DFT results

1. WTa3Se8 (P-6m2): r2SCAN+rVV10 theoretical E_gap 0.00 eV
2. FeMo4CoAl6 (#38): HSE06 theoretical E_gap 0.00 eV
3. Ca2PdAu3In2 (P3m1), +2% biaxial strain in the (0001) plane: HSE06 theoretical E_gap 0.00 eV
4. ordered Ca2PBr0.5Cl0.5 (#82): HSE06 theoretical E_gap 2.00 eV
5. HgScAlSe2Te2 (#5): HSE06 theoretical E_gap 1.57 eV
6. Ag3AuTe2 (I4132): WC (remark: doubtful: the gap is so narrow that the bands may be crossed or inverted) theoretical E_gap 0.14 eV [experimental value: band gap 0.58 eV (cubic petzite, powder, 300 K, UV-Vis-NIR diffuse reflectance)]
7. Ni2Fe2Co2Pd (#6), Pm-ordered, unlike-pair fraction 42%: HSE06 theoretical E_gap 0.00 eV
8. Zr2Mn3In (R-3m), at 5 GPa: PBEsol theoretical E_gap 0.00 eV
9. Cu3AuSn6 (#166), keeping the Pd3AuSn6 lattice: HSE06 theoretical E_gap 0.00 eV
10. Ac2SeTeCl2 (P-3m1): HSE06 theoretical E_gap 1.65 eV
11. Ca2SnO4 (#70): PBEsol theoretical E_gap 2.42 eV [experimental value: Ca2SnO4 (Pbam): band gap 5.05 eV]
12. ordered LaNiSn0.5Si0.5As (#99): HISS+SOC theoretical E_gap 0.00 eV
13. CdHgS2 (Pna21): HSE06 theoretical E_gap 1.29 eV
14. In3BAl2Sb6 (#25): PBEsol theoretical E_gap 0.00 eV
15. Sb7PS12 (#6): BEEF-vdW theoretical E_gap 1.04 eV
16. Pb5SnS3Te3 (P3m1), +1.2% uniaxial strain along [0001]: B3LYP theoretical E_gap 1.14 eV
17. ordered Zn0.6Cd0.2Hg0.2Se0.2Te0.8 (#6), uniaxial strain ∥ [010]: +3%, transverse dimensions constant: HSE06 theoretical E_gap 0.74 eV
18. C4H8N10O8 (#2), +1.6% (010) biaxial strain: r2SCAN+D3(BJ) theoretical E_gap 2.85 eV
19. Ba2PbS3 (#164): HSE06 theoretical E_gap 2.83 eV
20. C16H8N2 (P-1), at 2 GPa: r2SCANh theoretical E_gap 1.93 eV
21. MgZn3Cd2S2Se4 (#8): HSE06 theoretical E_gap 2.18 eV
22. NaLiZnS2 (#156): B3PW91 theoretical E_gap 3.40 eV [experimental value: NaLiZnS2 (alloy, P-3m1): band gap 3.41 eV (UV-Vis transmission)]
23. MgCdHgSe3 (#20), keeping the MgCdHgS3 lattice: HSE06 theoretical E_gap 2.24 eV
24. Li2MoO4 (#227): PBEsol theoretical E_gap 3.96 eV
25. GaAlNAs (Pmm2): HSE06 theoretical E_gap 0.00 eV
26. GaAl2N2As (#156): PBEsol theoretical E_gap 0.00 eV
27. Zn2LaBiO6 (R-3): SCAN theoretical E_gap 2.23 eV
28. ordered Al0.25Ga0.75Te0.75Se0.25 (#8), +0.5% (001) biaxial strain: rev-vdW-DF2 theoretical E_gap 0.46 eV
29. C22H18N4O6S2 (#14), under uniaxial strain of +1.5% in the [100] direction: r2SCAN+D3(BJ)-ATM theoretical E_gap 1.57 eV
30. Y4AlAs5 (#87): HSE06 theoretical E_gap 0.00 eV
31. HfZr2CrC4 (P1), P1 order: HSE06 theoretical E_gap 0.00 eV
32. Lu2SSe2 (#71), under uniaxial strain of +2% in the [001] direction: CAM-B3LYP theoretical E_gap 4.62 eV